DFT results

With PBE+U, we obtain for Li2GeMn3O8 in Cmc21 a largest spin moment on one atom of 3.830 μB.

With mBJ, we obtain for Co2SnWO7 in Cm a largest spin moment on one atom of 2.774 μB.

With PBE+U, we obtain for Cs2AgV3F12 in R-3m a largest spin moment on one atom of 1.900 μB.

Calculations on CsFeMo2O8 in P-3m1 with SCAN yield a largest spin moment on one atom of 4.160 μB.

With GGA-PBEsol, we obtain for BiCrO3 in R32 (-1% uniaxial strain along [0001]) a largest spin moment on one atom of 2.376 μB, an energy relative to the unstrained cell of 0.302 meV/atom and a uniaxial stress, positive in tension of -0.610 GPa. As measured, unstrained BiCrO3 (C2/c) has an ordered moment of 2.55 μB (for Cr, by neutron diffraction).

With GGA-PBE, we obtain for PbVO3 in P4mm ((001) plane strained biaxially by +0.75%) a largest spin moment on one atom of 0.926 μB.

With GGA-PBE, we obtain for Na4RuIrO6 in C2 a largest spin moment on one atom of 1.201 μB.

Calculations on LuBi2FeO6 in R3 with PBE0 yield a largest spin moment on one atom of 4.206 μB.

Calculations on H4MnO2BrCl in Cm with MS2 yield a largest spin moment on one atom of 4.539 μB.

Calculations on MnGeS2 in Pmmm with HSE yield a largest spin moment on one atom of 4.417 μB.

With GGA-PBEsol, we obtain for HfVO4 in P21/c a largest spin moment on one atom of 0.987 μB.

Calculations on MgVPBr in P4/mmm with r²SCAN yield a largest spin moment on one atom of 2.611 μB.

Calculations on kieserite-type H2CoSeO5 with PBE+U yield a largest spin moment on one atom of 2.721 μB.

With GGA-PBEsol, we obtain for CuAlCr4S8 in F-43m (at 9 GPa) a largest spin moment on one atom of 3.199 μB. Experiment gives CuAlCr4S8 (F-43m) at ambient pressure an ordered moment of 2.2 μB (for Cr, 2 K, powder neutron diffraction).

Calculations on Li2IrO3 in C2/m with r²SCAN yield a largest spin moment on one atom of 0.577 μB. In the lab, Li2IrO3 (Fddd) shows an ordered moment of 0.47 μB (for Ir, for a moment that rotates on an ellipse, at 5.6 K, by neutron diffraction, on a powder).

Calculations on Bi2FeAlO6 in R3 with LAK (remark: not the ground state) yield a largest spin moment on one atom of 4.136 μB.

With GGA-PBE, we obtain for BaSrCr2O6 in Fm-3m ((001) plane strained biaxially by +1%) (remark: doubtful: differences from other cells or methods may come from unequal k-meshes, smearings or other settings) a largest spin moment on one atom of 1.413 μB.

Calculations on an atomically thin sheet of CrPCl (uniaxial strain ε_yy = +3%, y in-plane and ⊥ shortest lattice vector) with GGA-PBEsol yield a largest spin moment on one atom of 2.158 μB, an energy relative to the unstrained cell of 4.890 meV/atom and a uniaxial stress, positive in tension of 1.538 N/m.

Calculations on MnMg4S5 in P3m1 with GGA-PBE yield a largest spin moment on one atom of 4.169 μB and a hole mass (harmonic mean over directions) of 0.626 m_e.

With GGA-PBE, we obtain for FeNi2O3 in P-3m1 a largest spin moment on one atom of 3.723 μB.

Calculations on Ni9GaAl2 in P4/mmm (+3% uniaxial strain along [100], other dimensions held) with LDA yield a largest spin moment on one atom of 0.155 μB, an energy relative to the unstrained cell of 7.751 meV/atom and a uniaxial stress, positive in tension of 7.889 GPa.

Calculations on MnZn2Bi2O8 in P21/c with r²SCAN yield a largest spin moment on one atom of 2.850 μB.

Calculations on LiNbO3-type MnTiO3 with SCAN yield a largest spin moment on one atom of 4.417 μB. In the lab, it shows an ordered moment of 3.9 μB (for Mn, at 2 K, by neutron diffraction).

With GGA-PBEsol, we obtain for Rb3CrBr6 in I4/mmm (at 4 GPa) a largest spin moment on one atom of 2.663 μB.

With HSE, we obtain for cubic CoZrF6 in Fm-3m a largest spin moment on one atom of 2.697 μB.

With PW91+U, we obtain for Ag2CoSnO4 in C2/m (spins alternating (001) planes) a largest spin moment on one atom of 2.723 μB.

With HSE03, we obtain for Mn2ZnS3 in C2/m (Immm ordering) (remark: not the ground state) a largest spin moment on one atom of 4.464 μB.

Calculations on FeNiTi2O6 in R3 with revPBE yield a largest spin moment on one atom of 3.497 μB.

Calculations on CdNi2S2O10 in Fddd with PBE+U yield a largest spin moment on one atom of 1.770 μB.

With GGA-PBE, we obtain for Fe3Cu7Sn3 in P63 a largest spin moment on one atom of 2.450 μB.

Calculations on CaMnO2 in I41/amd with LDA (VWN) yield a largest spin moment on one atom of 4.351 μB.

With r²SCAN, we obtain for Co2Mn5VO12 in C2/m a largest spin moment on one atom of 3.890 μB.